crystal  symmetry  functional  remark  volume [Å³ per atom]  measured
chalcopyrite AgGaS2  I-42d  BEEF-vdW  -  23  volume = 21.30 Å³/atom (diffraction)
tetragonal iron germanide (Fe2Ge3)  P-4c2  optB86b-vdW  -  14  -
tetragonal TlInSe2  I4/mcm  SCAN  -  29  volume = 27.77 Å³/atom (diffraction)
B1 LiCl  -  vdW-DF2  -  18  volume = 17.00 Å³/atom (diffraction)
3R-ZrCl2  R3m  DFT (r2SCAN)  -  23  volume = 21.33 Å³/atom (diffraction)
cubic perovskite KMnF3  -  r2SCAN+U  -  15  volume = 14.70 Å³/atom (298 K, diffraction)
monoclinic cesium bismuth telluride (CsBi4Te6)  C2/m  r2SCAN0  -  38  volume = 36.49 Å³/atom (293 K, diffraction)
monoclinic Na2B8O13  P2_1/c  HSEsol  -  10  volume = 10.60 Å³/atom (diffraction)
Cr2(SO4)3  R-3  revTPSS  -  13  volume = 12.30 Å³/atom (diffraction)
Nb  -  vdW-DF2  -  19  volume = 18.07 Å³/atom (diffraction)
α-Cd3P2  P4_2/nmc  r2SCAN0  -  24  Cd3P2 (Pn-3m): volume = 22.25 Å³/atom (diffraction)
spinel FeCr2O4  -  r2SCAN+D3  D3 may have made this false  10  volume = 10.50 Å³/atom (diffraction)
EuCdGeS4  Ama2  DFT-LDA  -  22  -
clathrate-I Ba4Au3Ge20  -  optB88-vdW  -  24  volume = 23.32 Å³/atom (diffraction)
Heusler Rh2CuSn  -  DFT (r2SCAN)  -  15  volume = 14.51 Å³/atom (diffraction)
MgAl2O4 spinel  -  PBE0  -  9  volume = 9.87 Å³/atom (diffraction)